Calculated properties

1. cubic AlNaCs2F6: PBE cell volume per atom 17 Å³ per atom [lab value: AlNaCs2F6 (R-3m): volume 16.46 Å³/atom (diffraction)]
2. MoTlCl6 (space group Cm, monoclinic): HSE06 cell volume per atom 32 Å³ per atom
3. AuLi2Sb (space group F-43m, cubic): HSEsol cell volume per atom 17 Å³ per atom [lab value: volume 16.71 Å³/atom (diffraction)]
4. MoBaO3 (space group C2/c, monoclinic): r2SCAN+U cell volume per atom 14 Å³ per atom
5. Ti2Ge3B2O13 (space group C2): PBE cell volume per atom 31 Å³ per atom
6. ReSr2RbO6 (space group P-1, triclinic): r²SCAN cell volume per atom 15 Å³ per atom
7. CoSr2N2 (space group I4/mmm, tetragonal): r²SCAN cell volume per atom 19 Å³ per atom
8. Fe2MnCl7 (space group P1, triclinic): r2SCAN+rVV10 cell volume per atom 21 Å³ per atom
9. cubic CaRbCl3: r²SCAN cell volume per atom 31 Å³ per atom
10. rutile ZnF2 (space group P42/mnm): PBE cell volume per atom 12 Å³ per atom [lab value: volume 11.56 Å³/atom (diffraction)]
11. La2RbF7 (space group P-1, triclinic): PBE cell volume per atom 21 Å³ per atom
12. CrCoBe4 (space group F-43m): r²SCAN cell volume per atom 9 Å³ per atom
13. Si2F7 (space group C2/m): r2SCAN+D4 cell volume per atom 15 Å³ per atom
14. Sr2N (space group R-3m, rhombohedral): r2SCAN+rVV10 cell volume per atom 29 Å³ per atom
15. B2 MgLi: r²SCAN cell volume per atom 20 Å³ per atom
16. Mn2CaBaAs4 (space group Pmn2_1, orthorhombic): r²SCAN cell volume per atom 23 Å³ per atom
17. IrThI (space group P4/nmm, tetragonal): r2SCAN+rVV10 cell volume per atom 29 Å³ per atom
18. LiNiB (space group P6222): PBE cell volume per atom 10 Å³ per atom
19. double perovskite IrLuBa2O6: r²SCAN cell volume per atom 14 Å³ per atom
20. Al4BeTi2Si (space group P4/mmm, tetragonal): r²SCAN cell volume per atom 15 Å³ per atom
21. Pr3Au3Bi4 (space group I-43d), no spin: PBE cell volume per atom 28 Å³ per atom
22. OsW (space group Pm-3m, cubic): PBE cell volume per atom 15 Å³ per atom
23. Ni3S2 (space group P3_221, trigonal): r²SCAN cell volume per atom 13 Å³ per atom [lab value: Ni3S2 (R32): volume 13.50 Å³/atom (diffraction)]
24. sanmartinite (WZnO4): PBE cell volume per atom 11 Å³ per atom [lab value: volume 11.07 Å³/atom (293 K, diffraction)]